{"formula": "Sr2OI2", "sg": "Ibam", "case": "-0.5% biaxial strain in the (100) plane", "xc": "GLLB-SC", "computed band gap [eV]": 6.14}
{"formula": "Fe6ZnSi", "sg": "P2/m", "xc": "LDA", "density of states within about 0.2 eV of the Fermi level [states/eV per atom]": 0.604, "spin polarisation near the Fermi level [%]": -3.24, "largest spin moment on one atom [μB]": 2.482}
{"formula": "In6AlGaTe8", "sg": "Amm2", "xc": "r²SCAN", "volume [Å³/atom]": 32.9}
{"formula": "LiAgCl3", "sg": "R3c", "xc": "PBE", "density of states within about 0.2 eV of the Fermi level [states/eV per atom]": 0.534}
{"formula": "KIF2", "sg": "R-3m", "xc": "PBEsol", "density [g/cm³]": 3.620, "mean distance to the nearest neighbour [Å]": 2.223, "lattice constant a [Å]": 5.883, "lattice constant c [Å]": 9.367, "mean distance from the K site to its 2 nearest neighbours [Å]": 2.580}
{"formula": "NaCl-type CdS", "xc": "MACE-MPA-0+D3(BJ) (machine-learned potential)", "shear modulus (Hill average) [GPa]": 34.42, "Young's modulus (Hill average) [GPa]": 90.56, "energy relative to the wurtzite structure [meV/atom]": 49.35, "Poisson's ratio (Hill average)": 0.315, "longitudinal speed of sound in a polycrystal [km/s]": 4.619, "transverse speed of sound in a polycrystal [km/s]": 2.399, "lab value": "CdS (P63mc): Young's modulus = 42 GPa, longitudinal speed of sound = 4.5 km/s (single crystal, 300 K, piezoelectrically active mode), transverse speed of sound = 1.76 km/s; CdS (hexagonal, P63mc): shear modulus = 15 GPa (293 K, polycrystal average from single-crystal data), Poisson's ratio = 0.38 (polycrystal, 293 K)"}
{"formula": "Hf2ZrTaSe8", "sg": "P2/m", "xc": "PBE+D3(BJ)", "remark": "doubtful", "density of states within about 0.4 eV of the Fermi level [states/eV per atom]": 0.272}
{"formula": "beta-quartz GeO2", "sg": "P6222", "xc": "PBE", "volume [Å³/atom]": 16.8, "lab value": "GeO2 (P42/mnm): volume = 9.21 Å³/atom (diffraction)"}